Calculated properties

With PBEsol, we obtain for a neutral K vacancy (V(K)) in KNa2AsI6 (space group R3) (calculated in a cell of 40 atoms) (remark: doubtful: the moment doesn't fit the electron count, so bands are partly filled on this k-mesh) a net spin magnetisation per cell of 0.768 μB and a largest on-site spin moment of 0.052 μB.

Calculations on the (100) surface of In2Ga3As2Sb3 (space group Imm2) (6.5 Å film) with PBEsol yield a calculated bandgap of 0.00 eV.

With r²SCAN, we obtain for the (100) face of MoIrAl (space group Imma) (slab thickness = 13.7 Å) a work function of 5.02 eV.

With HSE06, we obtain for the (110) face of cubic K2GeF6 (slab thickness = 11.6 Å) a calculated smallest direct gap of 8.517 eV.

With r2SCAN+SOC, we obtain for the (010) face of Sr2PdGe2 (space group C2/m) (slab thickness = 8.8 Å) a calculated bandgap of 0.00 eV.

With PET-OMat-S (machine-learned potential), we obtain for CsRbCdPb (space group Ama2) a transverse wave speed c_T in a polycrystalline solid of 0.969 km/s and a Debye temperature from elastic constants of 88.61 K.

Calculations on the (001) face of Sc2Mo2C3 (space group C2/m) (slab thickness = 15.5 Å) with TASK yield a density of states N(E) averaged over approximately E_F ± 0.2 eV of 0.444 states/eV per atom.

With r²SCAN, we obtain for the (001) face of Ti4C2O (space group C2/m) (slab thickness = 9.2 Å) a mean NN distance of 2.077 Å, a film thickness (nucleus to nucleus) of 7.294 Å and a closest atom–atom distance of 2.061 Å.

With PET-OMat-S (machine-learned potential), we obtain for the (001) face of Y3Ni (space group Pnma) (slab thickness = 9.4 Å) a surface energy per unit area of 0.97 J m⁻².

Calculations on the (100) face of Fr5HF4 (space group I4/m) (slab thickness = 9.7 Å) with r2SCAN+D4+SOC yield a surface energy per unit area of 0.24 J m⁻².

Experimentally, undoped Y2SiO5 (C2/c) has an optical gap of 6.69 eV (8 K). Calculations on a Pb atom occupying an Y lattice site (Pb(Y)) (6-fold site) in X2-Y2SiO5 (space group C2/c) (1 out of 8) with DD-RSH-CAM yield a calculated largest energy gap near the Fermi level of 3.697 eV, a calculated energy gap between occupied and unoccupied states of 2.415 eV, a net spin magnetisation per cell of 1 μB and a largest on-site spin moment of 0.346 μB.

Calculations on neutral Mn on the S site (Mn(S)) in MnS2O6F2 (space group P-3) (calculated in a cell of 33 atoms) with r2SCAN+rVV10 yield a net spin magnetisation per cell of 16 μB and a largest on-site spin moment of 4.036 μB.

With PBEsol, we obtain for the (101) face of LaRhAsF (space group P4/nmm) (slab thickness = 7.3 Å) a work function of 2.88 eV.

With HSE06, we obtain for Pb4O7Br (space group Imm2) (near pair) a calculated largest energy gap near the Fermi level of 0.810 eV and a calculated energy gap between occupied and unoccupied states of 0.810 eV.

With OFR2, we obtain for neutral Yb on the Cu site (Yb(Cu)) in YbCu4Al8 (space group Immm) (calculated in a cell of 26 atoms) a density of states N(E) averaged over approximately E_F ± 0.4 eV of 0.309 states/eV per atom.

Calculations on RhPdZnAl (space group P4mm) with PET-MAD-S 1.6 (machine-learned potential) yield a V/N of 13.7 A^3/atom.